Computed values

Sn3Rh3Zr2 [P6_3/mcm] / GGA-PBE / volume: 19.8 Å³ per atom
zinc-blende silver(I) bromide / HSEsol / volume: 29.4 Å³ per atom [experiment: AgBr (Fm-3m): volume 24.04 Å³/atom (diffraction)]
Bi5Br7 [Cm] / vdW-DF-cx / volume: 34.7 Å³ per atom
NpAsTe [P4/nmm] / GGA-PBE / volume: 25.4 Å³ per atom
Rh3Cs2Te4 [Fmmm] / GGA-PBE / volume: 34.2 Å³ per atom
ZnSr2Sb2 [Ibam] / GGA-PBE / volume: 32.4 Å³ per atom
Nb2FeC [P63/mmc], no spin / r²SCAN / volume: 13.1 Å³ per atom
VCo2NaO6 [Cm] / r²SCAN+U / volume: 11.7 Å³ per atom
potassium fluoroformate [I4_1cd] / r²SCAN / volume: 15.2 Å³ per atom
LiBe2(BO3)F2 [Cc] / r²SCAN / volume: 9.2 Å³ per atom
HgAg2S2 [P2_1/c] / r²SCAN+rVV10 / volume: 23.0 Å³ per atom [experiment: volume 20.34 Å³/atom (diffraction)]
Re3MoW4 [P-4m2] / GGA-PBE / volume: 15.8 Å³ per atom
CsNaThF6 [Amm2] / HSE06 / volume: 22.2 Å³ per atom
GaY3Ge [Pmc2_1] / r²SCAN / volume: 24.9 Å³ per atom
LaAuTe [P-62m] / GGA-PBE / volume: 30.7 Å³ per atom
ScMnF6 [C2/m] / r²SCAN / volume: 18.7 Å³ per atom
GaRh3Er2 [R-3m] / r²SCAN / volume: 17.4 Å³ per atom
HgBa2 [I4/mmm] / r²SCAN+rVV10 / volume: 44.2 Å³ per atom [experiment: volume 44.66 Å³/atom (diffraction)]
neodymium aluminate [R-3c] / r²SCAN / volume: 10.6 Å³ per atom [experiment: volume 10.69 Å³/atom (diffraction)]
NpMnF7 [Imma] / r²SCAN+U / volume: 18.9 Å³ per atom
NaPtGe [I-42m] / r²SCAN / volume: 19.7 Å³ per atom
AuCuMgGd [F-43m] / GGA-PBE / volume: 20.3 Å³ per atom
MnSO4 [Cmcm] / r²SCAN+U / volume: 12.2 Å³ per atom [experiment: volume 12.09 Å³/atom (diffraction)]
titanium monochloride [P-3m1] / vdW-DF-cx / volume: 18.4 Å³ per atom